DFT results

1. ordered CuGaSe₁.₅S₀.₅ (space group C2, #5), at 1 GPa: evGW0@r2SCAN calculated band gap 1.19 eV [experiment: CuGaSe1.5S0.5 (alloy, I-42d) at ambient pressure: band gap 1.87 eV (experimental value quoted from Samanta)]
2. Rb₂KInBr₄ (space group P2/m, #10), -1% uniaxial strain parallel to [001]: GLLB-SC calculated smallest direct gap 5.337 eV
3. Cu₂HgIn₂S₅ (space group Cm, #8): PBEsol calculated band gap 0.00 eV
4. In₆N₅P (space group P31m, #157): r2SCAN+rVV10 volume 16.8 Å³ per atom